* Ra2LaOsO6 (Fm-3m): HSE06 (remark: not the ground state) highest spin magnetic moment among all atomic sites 1.688 μB
* rhombohedral rubidium hexafluororuthenate(V) (R3̄m, No. 166): PBEsol highest spin magnetic moment among all atomic sites 1.723 μB
* orthorhombic MoInO₄ (Cmmm, No. 65): LDA highest spin magnetic moment among all atomic sites 0.809 μB
* monoclinic CaCdVO₄ (Cm, No. 8): revPBE0 highest spin magnetic moment among all atomic sites 0.863 μB
* rhombohedral Ba₂LaRuO₆ (R3̄, No. 148), under uniaxial strain of -1% in the [112̄0] direction: HSE06 (remark: not the ground state) highest spin magnetic moment among all atomic sites 1.886 μB, energy difference ΔE with respect to the unstrained lattice -0.060 meV/atom, σ (uniaxial, tension positive) -0.164 GPa [experiment: unstrained Ba2LaRuO6 (P-1): ordered moment 1.96 μB (powder, for Ru, neutron diffraction)]
* HfV2MoO6 (R3): PBEsol (remark: doubtful) highest spin magnetic moment among all atomic sites 1.445 μB
* orthorhombic copper germanate, under uniaxial strain of -1% in the [010] direction: LDA+U (remark: not the ground state) highest spin magnetic moment among all atomic sites 0.726 μB
* trigonal BaMnZnF₆ (P312, No. 149): HSE06 highest spin magnetic moment among all atomic sites 4.465 μB